DFT results

At the Boltzmann equation in the hybrid HSE06 level, rutile GeO2 in P42/mnm shows a share of the lattice thermal conductivity that is tunnelling between modes at 300 K by the Boltzmann equation in HSE06 of 1.00 %, a ratio of the best direction's lattice thermal conductivity to the worst's at 300 K by the Boltzmann equation in HSE06 of 1.64, a lattice thermal conductivity in its worst direction at 300 K by the Boltzmann equation in HSE06 of 38.29 W/(m K), a mean width of the phonons, as a share of their frequency, at 300 K by the Boltzmann equation in HSE06 of 0.90 % and a mean lattice thermal conductivity in HSE06 at 300 K of 46.5 W/(m K). Measurements on GeO2 (P42/mnm) find a thermal conductivity of 52.9 W/(m K) (film, 1100 nm, along c, 300 K, time-domain thermoreflectance).

According to Boltzmann equation in the hybrid HSE06, Zr3O3N2 in Cmcm has a share of the lattice thermal conductivity that is tunnelling between modes at 300 K by the Boltzmann equation in HSE06 of 2.80 %, a ratio of the best direction's lattice thermal conductivity to the worst's at 300 K by the Boltzmann equation in HSE06 of 1.40, a lattice thermal conductivity in its worst direction at 300 K by the Boltzmann equation in HSE06 of 12.77 W/(m K), a mean width of the phonons, as a share of their frequency, at 300 K by the Boltzmann equation in HSE06 of 1.59 %, a mean lattice thermal conductivity at 300 K by the Boltzmann equation in HSE06 of 15.66 W/(m K) and a mean lattice thermal conductivity in HSE06 at 300 K in grains of 20 nm of 4.86 W/(m K).

At the Boltzmann equation in the hybrid HSE06 level, BaPbTeO6 in P312 shows a share of the lattice thermal conductivity that is tunnelling between modes at 300 K by the Boltzmann equation in HSE06 of 2.72 %, a ratio of the best direction's lattice thermal conductivity to the worst's at 300 K by the Boltzmann equation in HSE06 of 1.80, a lattice thermal conductivity in its worst direction at 300 K by the Boltzmann equation in HSE06 of 2.84 W/(m K), a mean width of the phonons, as a share of their frequency, in HSE06 at 300 K of 1.6 % and a mean lattice thermal conductivity in HSE06 at 300 K of 4.36 W/(m K).

According to Boltzmann equation in the hybrid HSE06, ordered Mg$_{0.75}$Hg$_{0.25}$Te in P$\bar{4}$3m, #215 has a share of the lattice thermal conductivity that is tunnelling between modes at 300 K by the Boltzmann equation in HSE06 of 2.88 %, a ratio of the best direction's lattice thermal conductivity to the worst's at 300 K by the Boltzmann equation in HSE06 of 1.00, a lattice thermal conductivity in its worst direction at 300 K by the Boltzmann equation in HSE06 of 3.01 W/(m K), a mean width of the phonons, as a share of their frequency, at 300 K by the Boltzmann equation in HSE06 of 1.59 % and a mean lattice thermal conductivity in HSE06 at 300 K of 3.01 W/(m K).

According to Boltzmann equation in the hybrid HSE06, ilmenite-type MnSnO3 in R-3 has a share of the lattice thermal conductivity that is tunnelling between modes at 300 K by the Boltzmann equation in HSE06 of 3.94 % and a mean width of the phonons, as a share of their frequency, in HSE06 at 300 K of 2.1 %.

At the Boltzmann equation in the hybrid HSE06+D3 level, Cu3Mg(OH)6Cl2 in P-3m1 shows a share of the lattice thermal conductivity that is tunnelling between modes at 300 K by the Boltzmann equation in HSE06 of 7.77 % and a mean width of the phonons, as a share of their frequency, at 300 K by the Boltzmann equation in HSE06 of 3.22 %.

According to Boltzmann equation in the hybrid HSE06, Ca3 N2 Sn2 in I4/mmm, #139 has a share of the lattice thermal conductivity that is tunnelling between modes at 300 K by the Boltzmann equation in HSE06 of 3.38 % and a mean width of the phonons, as a share of their frequency, at 300 K by the Boltzmann equation in HSE06 of 2.92 %.

At the Boltzmann equation in the hybrid HSE06 level, Mo1 N3 Y1 in C2/c, #15 shows a share of the lattice thermal conductivity that is tunnelling between modes at 300 K by the Boltzmann equation in HSE06 of 5.41 %, a ratio of the best direction's lattice thermal conductivity to the worst's at 300 K by the Boltzmann equation in HSE06 of 1.91, a lattice thermal conductivity in its worst direction at 300 K by the Boltzmann equation in HSE06 of 5.11 W/(m K), a mean width of the phonons, as a share of their frequency, at 300 K by the Boltzmann equation in HSE06 of 1.74 % and a mean lattice thermal conductivity in HSE06 at 300 K of 7.05 W/(m K).

At the Boltzmann equation in the hybrid HSE06 level, delafossite YCuO2 in R-3m shows a share of the lattice thermal conductivity that is tunnelling between modes at 300 K by the Boltzmann equation in HSE06 of 0.45 % and a mean width of the phonons, as a share of their frequency, in HSE06 at 300 K of 1.5 %.

According to Boltzmann equation in the hybrid HSE06, Co1 O10 P2 Ti2 in P2$_{1}$/c, #14 has a share of the lattice thermal conductivity that is tunnelling between modes at 300 K by the Boltzmann equation in HSE06 of 12.60 % and a mean width of the phonons, as a share of their frequency, at 300 K by the Boltzmann equation in HSE06 of 1.79 %.

According to Boltzmann equation in the hybrid HSE06, K1 Nb1 Nd2 O6 in C2/m, #12 has a share of the lattice thermal conductivity that is tunnelling between modes at 300 K by the Boltzmann equation in HSE06 of 12.63 %, a ratio of the best direction's lattice thermal conductivity to the worst's at 300 K by the Boltzmann equation in HSE06 of 1.51, a lattice thermal conductivity in its worst direction at 300 K by the Boltzmann equation in HSE06 of 2.86 W/(m K), a mean width of the phonons, as a share of their frequency, at 300 K by the Boltzmann equation in HSE06 of 2.73 % and a mean lattice thermal conductivity in HSE06 at 300 K of 3.54 W/(m K).

According to Boltzmann equation in the hybrid HSE06, O6 Ti1 Zr2 in P4$_{2}$/mnm, #136 has a share of the lattice thermal conductivity that is tunnelling between modes at 300 K by the Boltzmann equation in HSE06 of 20.27 %, a ratio of the best direction's lattice thermal conductivity to the worst's at 300 K by the Boltzmann equation in HSE06 of 1.03, a lattice thermal conductivity in HSE06 at 300 K in the worst direction of 4.42 W/(m K), a mean width of the phonons, as a share of their frequency, at 300 K by the Boltzmann equation in HSE06 of 5.06 % and a mean lattice thermal conductivity at 300 K by the Boltzmann equation in HSE06 of 4.47 W/(m K).